Calculated properties

- Pb2SnMg2S5 (space group R3m): PBEsol density 5.594 g/cm³, mean distance to the nearest neighbour 2.748 Å, lattice constant a 3.937 Å, lattice constant c 49.22 Å, mean distance from the Mg site to its 6 nearest neighbours 2.659 Å
- Y3Ga8 (space group Immm): r2SCAN density 6.260 g/cm³, mean distance to the nearest neighbour 2.637 Å, lattice constant a 4.155 Å, lattice constant b 4.212 Å, lattice constant c 25.00 Å, mean distance from the Y site to its first shell of neighbours 3.223 Å
- ordered CoGe$_{0.5}$Si$_{0.5}$ (space group #123): PBE density 7.762 g/cm³, mean distance to the nearest neighbour 2.476 Å, lattice constant a 4.047 Å, lattice constant c 2.855 Å, mean distance from the Co site to its 8 nearest neighbours 2.476 Å
- GaInO3 (space group Cm): PBEsol density 6.417 g/cm³, mean distance to the nearest neighbour 1.944 Å, lattice constant a 12.52 Å, lattice constant b 3.230 Å, lattice constant c 6.026 Å, β of the conventional cell 98.97 °
- ScN (space group Fm-3m): LDA density 4.487 g/cm³, mean distance to the nearest neighbour 2.218 Å, lattice constant a 4.436 Å, mean distance from the Sc site to its 6 nearest neighbours 2.218 Å [experimental value: density = 4.2 g/cm³, a = 4.509 Å (diffraction)]
- WNbSe$_2$Te$_2$ (space group #156): rev-vdW-DF2 density 8.049 g/cm³, mean distance to the nearest neighbour 2.644 Å, lattice constant a 3.485 Å, lattice constant c 13.54 Å, mean distance from the Nb site to its 6 nearest neighbours 2.694 Å
- LiV$_2$O$_4$ spinel, +0.75% biaxial strain in the (001) plane: r2SCAN density 4.102 g/cm³, mean distance to the nearest neighbour 1.945 Å, shortest distance from Li to its first shell of neighbours 1.935 Å, longest distance from Li to its first shell of neighbours 1.935 Å, strain normal to the (001) plane -0.740 %
- scandium orthotantalate (space group #115): PBEsol density 7.725 g/cm³, mean distance to the nearest neighbour 2.010 Å, lattice constant a 3.480 Å, lattice constant c 5.145 Å, mean distance from the Ta site to its 4 nearest neighbours 1.973 Å
- La3Sc3Hg2C2 (space group P-4m2): PBEsol density 7.341 g/cm³, mean distance to the nearest neighbour 2.528 Å, lattice constant a 4.750 Å, lattice constant c 9.794 Å, mean distance from the Hg site to its 12 nearest neighbours 3.397 Å
- cadmium tin nitride (space group #160): PBEsol density 6.831 g/cm³, mean distance to the nearest neighbour 2.088 Å, lattice constant a 3.522 Å, lattice constant c 17.59 Å, mean distance from the Sn site to its first shell of neighbours 1.998 Å
- Sc-V-Pd-Cu compound Sc$_2$V$_2$PdCu (space group #123): PBEsol density 6.304 g/cm³, mean distance to the nearest neighbour 2.722 Å, lattice constant a 2.993 Å, lattice constant c 10.64 Å, mean distance from the Pd site to its 8 nearest neighbours 2.654 Å
- In4Sb3Bi (space group P-4m2): PBE density 5.726 g/cm³, mean distance to the nearest neighbour 2.891 Å, lattice constant a 4.755 Å, lattice constant c 13.26 Å, mean distance from the In site to its 4 nearest neighbours 2.898 Å